First-principles data

## Ta2Al3 in I4/mmm, No. 139
LDA results
average DOS within approximately ±0.2 eV of the Fermi level: 0.754 states/eV per atom

## Nb8Fe in Fmmm, No. 69, at 2 GPa
r2SCAN results
distance from iron to the furthest atom in its first coordination sphere: 2.759 Å
relative volume change: -1.074 %

## epsilon-Ag3Sn in Pmmn, No. 59, +2% biaxial strain in the (100) plane
HSE06 results
computed energy band gap: 0.00 eV
experimental value: unstrained Ag3Sn (Pmmn): band gap = 0 eV (a metal, no gap)

## MgBr2 in I-42d, No. 122
GAM results
remark: doubtful
hole effective mass (harmonic mean over directions): 4.165 m_0

## W2ReTe4Se2 in P3m1, No. 156
r²SCAN+rVV10 results
remark: doubtful
net magnetic moment μ: 0.03 μB per atom

## wurtzstannite Cu2HgGeS4, at 8 GPa
HSE06 results
a: 7.518 Å
length of lattice vector b: 6.349 Å
length of lattice vector c: 6.176 Å
D_calc: 5.955 g/cm^3
avg. NN distance r_NN: 2.237 Å
shortest bond length from Ge to its first coordination sphere: 2.189 Å
experimental value: Cu2HgGeS4 (Pmn21): a = 7.688, b = 6.556, c = 6.314 Å (X-ray powder diffraction, on the paper's own axes); Cu2HgGeS4 (high-temperature orthorhombic, Pmn21) at ambient pressure: density = 5.5185 g/cm³ (calculated from X-ray cell)

## TiAgGa in P63/mmc, +1.5% biaxial strain in the (0001) plane
MN15-L results
average DOS within approximately ±0.2 eV of the Fermi level: 0.850 states/eV per atom

## FePt2Pd6 in C2/m
PBEsol results
a: 8.623 Å
length of lattice vector b: 3.864 Å
length of lattice vector c: 8.177 Å
D_calc: 13.90 g/cm^3
avg. NN distance r_NN: 2.682 Å
angle β between the conventional lattice vectors a and c: 108.0 deg

## Cu2HgPbSeTe3 in Cm
SevenNet-0 (machine-learned potential) results
enthalpy of formation: -0.18 eV/atom

## CdHg5SSe5 in P3m1, No. 156
PBEsol results
D_calc: 7.537 g/cm^3
avg. NN distance r_NN: 2.630 Å
a: 4.308 Å
length of lattice vector c: 21.14 Å
⟨d_NN⟩ (Hg site, 4-fold coordination): 2.650 Å

## Gd2MoO6 in I-42m, No. 121
PBEsol results
a: 4.101 Å
length of lattice vector c: 15.53 Å
D_calc: 6.439 g/cm^3
avg. NN distance r_NN: 2.004 Å
shortest bond length from Mo to its first coordination sphere: 1.768 Å
distance from molybdenum to the furthest atom in its first coordination sphere: 1.768 Å

## AgNa4Cl5 in Immm, No. 71
r2SCAN results
Hill-averaged shear modulus G_H: 15.23 GPa
E_Hill: 39.25 GPa
Poisson's ratio (Voigt–Reuss–Hill average): 0.289
aggregate compressional wave velocity V_P: 4.233 km s⁻¹
polycrystalline transverse sound velocity: 2.307 km s⁻¹

## Cs3AlF6 in Fm-3m
WC results
enthalpy of formation: -3.14 eV/atom

## LaIr2Zn2 in I4/mmm, No. 139
r2SCAN results
mean atomic volume: 19.0 Å³/atom

## YPd5Ge2 in Immm, No. 71
r2SCAN results
average DOS within approximately ±0.2 eV of the Fermi level: 0.401 states/eV per atom

## ScCoC in P4_2/mmc, No. 131, no spin
r2SCAN results
average DOS within approximately ±0.4 eV of the Fermi level: 0.601 states/eV per atom

## Ag2Zn5Al in Pbam, No. 55
PBEsol results
enthalpy of formation: 0.00 eV/atom

## ReFe in Pmma, No. 51
PBEsol+DMFT results
maximum long-time d-shell magnetic moment in the paramagnetic phase: 0.283 Bohr magnetons
largest unscreened (instantaneous) d-shell local moment: 1.794 Bohr magnetons
mass enhancement m*/m: 1.331

## Ti2Ta2W2C3 in C2/m, No. 12
r2SCAN results
D_calc: 12.21 g/cm^3
avg. NN distance r_NN: 2.121 Å
a: 10.97 Å
length of lattice vector b: 3.069 Å
length of lattice vector c: 7.171 Å
angle β between the conventional lattice vectors a and c: 104.1 deg

## Ca3Au2Hg2Sb4 in P-3m1
r2SCAN results
mean atomic volume: 27.2 Å³/atom

## Sc4C3 in I-43d, +0.5% biaxial strain in the (001) plane
PET-OMat-S+D3(BJ) (machine-learned potential) results
mean atomic volume: 13.1 Å³/atom

## TeAsI in C2, No. 5
rev-vdW-DF2 results
mean atomic volume: 32.6 Å³/atom

## Pb4Hg2SeTe5 in Cm, No. 8
r2SCAN results
computed smallest valence-to-conduction band gap at the same k-point: 1.130 eV

## Ag7In in Fmmm, No. 69
PBEsol results
enthalpy of formation: -0.04 eV/atom

## Hf6MnAsP in P-6, No. 174, spins ferromagnetic
HSE06 results
remark: doubtful
net magnetic moment μ: 0.31 μB per atom

## Fe7Pd9 in I4/mmm, -0.5% biaxial strain in the (110) plane
r2SCAN results
remark: not the ground state
mean atomic volume: 14.0 Å³/atom

## Fe3N8 in R-3m, No. 166, spins 120° order
PBEsol results
largest local spin magnetic moment μ_spin: 0.897 Bohr magnetons
relative energy ΔE (FM start = 0): 57.68 meV per Fe atom
average DOS within approximately ±0.4 eV of the Fermi level: 0.783 states/eV per atom

## Ti4TaCu5 in P4/mmm
PET-OMat-S (machine-learned potential) results
mean atomic volume: 14.5 Å³/atom

## La4N2O3 in C2/m
r2SCAN results
remark: doubtful
hole effective mass (harmonic mean over directions): 1.361 m_0

## ZnPbSn4N2 in P-6m2, No. 187
HSE06 results
average DOS within approximately ±0.2 eV of the Fermi level: 0.265 states/eV per atom

## AgZn5 in Cmmm, No. 65, -1.2% biaxial strain in the (001) plane
PET-OMat-S (machine-learned potential) results
strain energy: 0.508 meV/atom
direction-averaged in-plane stress σ_ip (positive for tension): -0.499 GPa

## GeSn11 in P31m, No. 157
LDA results
computed energy band gap: 0.00 eV